First-principles data

Q: What does r²SCAN give for V7TlO12 (C2/m)?
A: The maximum local spin moment is 1.960 μ_B.

Task: estimate the LDA result for trigonal LaNdO3 (lanthanum neodymium oxide) (#156) (-0.8% biaxial strain in the (0001) plane).
Answer: maximum local spin moment 2.801 μ_B, strain energy 1.647 meV atom⁻¹ and direction-averaged in-plane stress σip (positive for tension) -2.112 GPa

Task: estimate the GGA-PBE result for rhombohedral Na3GdBr6 (sodium gadolinium bromide) (#146) (-0.75% uniaxial strain along [0001]).
Answer: maximum local spin moment 6.765 μ_B, strain energy 0.116 meV atom⁻¹ and uniaxial stress (+ tensile, − compressive) -0.126 GPa

Q: What does PBE+U give for h-lutetium manganite (#185)?
A: The maximum local spin moment is 3.840 μ_B.
In experiments on it, the ordered moment is 3.7 μB (hexagonal YMnO3 type, for Mn, neutron diffraction).

Task: estimate the GGA-PBEsol result for a sheet of CoCl2 (-1.5% uniaxial strain along a shortest lattice vector).
Answer: maximum local spin moment 2.464 μ_B, strain energy 0.166 meV atom⁻¹ and 2D uniaxial stress σ (positive in tension) -0.108 N/m

Task: estimate the LDA result for trigonal manganese(II) iodide (MnI2) (#164) (remark: not the ground state).
Answer: maximum local spin moment 4.380 μ_B
Experimentally, MnI2 (P-3m1) has an ordered moment of 4.6 μB (CdI2 type, for Mn, helimagnetic phase).

Q: What does r2SCAN+rVV10 give for orthorhombic NaAgCr2F8 (sodium silver chromium fluoride) (#71)?
A: The maximum local spin moment is 2.363 μ_B.

Q: What does r²SCAN give for orthorhombic Cs2VOF5 (#63)?
A: The maximum local spin moment is 0.000 μ_B.

Task: estimate the r²SCAN result for monoclinic Pb2VReO6 (lead vanadium rhenium oxide) (#12).
Answer: maximum local spin moment 2.140 μ_B

Task: estimate the SCAN result for orthorhombic Mg3FeSi2O8 (#26).
Answer: maximum local spin moment 3.660 μ_B

Q: What does r²SCAN give for MnB2O4 (C2/c)?
A: The maximum local spin moment is 4.580 μ_B.

Q: What does GGA-PBE give for hübnerite (manganese tungstate) (+1.5% biaxial strain in the (100) plane)?
A: The maximum local spin moment is 4.423 μ_B.
As measured, unstrained MnWO4 (wolframite, monoclinic P2/c) has an ordered moment of 4.5 μB (for Mn, 9 K, neutron diffraction).

Q: What does GGA-PBEsol give for rhombohedral FePO3 (#160)?
A: The maximum local spin moment is 3.746 μ_B.

Task: estimate the r²SCAN result for trigonal LiCaFeF6 (lithium calcium iron fluoride) (#163).
Answer: maximum local spin moment 4.290 μ_B

Task: estimate the GGA-PBEsol result for NdYLu2O6 (R32).
Answer: maximum local spin moment 2.824 μ_B

Task: estimate the PBE+U result for monoclinic Ba2V3O9 (barium vanadium oxide) (#4).
Answer: maximum local spin moment 1.020 μ_B

Q: What does LDA give for La2FeAlO6 (P4/mmm) (remark: doubtful)?
A: The maximum local spin moment is 2.316 μ_B.

Task: estimate the GGA-PBE result for tetragonal Ni4GeAs8 (#88).
Answer: maximum local spin moment 0.000 μ_B

Q: What does GGA-PBE give for BaSrReSnO6 (P3m1)?
A: The maximum local spin moment is 0.657 μ_B.

Q: What does GGA-PBE give for La2Fe2Cd (Pbam)?
A: The maximum local spin moment is 2.020 μ_B.

Task: estimate the PBE+U result for cubic NaMn4Co3O12 (sodium manganese cobalt oxide) (#204).
Answer: maximum local spin moment 3.580 μ_B

Q: What does PBE+U give for tetragonal intermetallic Gd2Ni2Cd (#127)?
A: The maximum local spin moment is 6.960 μ_B.

Q: What does HSEsol give for tetragonal RbYCr2O6 (rubidium yttrium chromium oxide) (#123)?
A: The maximum local spin moment is 1.802 μ_B.

Q: What does r2SCAN+rVV10 give for rhombohedral Cs2NaCoF6 (cesium sodium cobalt fluoride) (#166) (+1% biaxial strain in the (0001) plane, other dimensions held)?
A: The maximum local spin moment is 3.118 μ_B, the strain energy is 0.994 meV atom⁻¹ and the direction-averaged in-plane stress σip (positive for tension) is 0.947 GPa.

Task: estimate the PBEsol+U result for cubic vanadium monoxide.
Answer: maximum local spin moment 2.398 μ_B

Q: What does GGA-PBE give for InSbNi2O6 (R3)?
A: The maximum local spin moment is 1.434 μ_B.
As measured, it has an ordered moment of 1.89 μB (trigonal corundum-related Ni3TeO6 type, for Ni, 1.7 K, neutron powder diffraction).

Task: estimate the LDA result for cubic Cs2TlFeF6 (cesium thallium iron fluoride) (#225) (+1.12% shear strain between [110] and [001]).
Answer: maximum local spin moment 4.078 μ_B, strain energy 0.059 meV atom⁻¹ and shearing stress 0.125 GPa

Task: estimate the GGA-PBE result for triclinic copper metavanadate (CuV2O6) (#2) (+0.75% biaxial strain in the (010) plane).
Answer: maximum local spin moment 0.675 μ_B
When CuV2O6 (P-1) is measured, the ordered moment is 0.72 μB (for Cu, assuming one of two possible magnetic structures, extrapolated to 0 K, by neutron diffraction, on a powder).

Task: estimate the GGA-PBE result for K3Mo2Cl9 (P63/mmc).
Answer: maximum local spin moment 1.611 μ_B and reciprocal of the direction-averaged inverse hole effective mass 3.492 mₑ

Task: estimate the GGA-PBEsol result for TiBi2FeO6 (C2/m) (remark: doubtful).
Answer: maximum local spin moment 1.587 μ_B

Q: What does RPBE give for VWSe5 (Pmn21) (at 2.5 GPa)?
A: The maximum local spin moment is 0.829 μ_B.

Task: estimate the GGA-PBEsol result for rhombohedral LaNd3Zr4O14 (lanthanum neodymium zirconium oxide) (#166) (-3% biaxial strain in the (11-20) plane).
Answer: maximum local spin moment 2.830 μ_B and direction-averaged in-plane stress σip (positive for tension) -9.970 GPa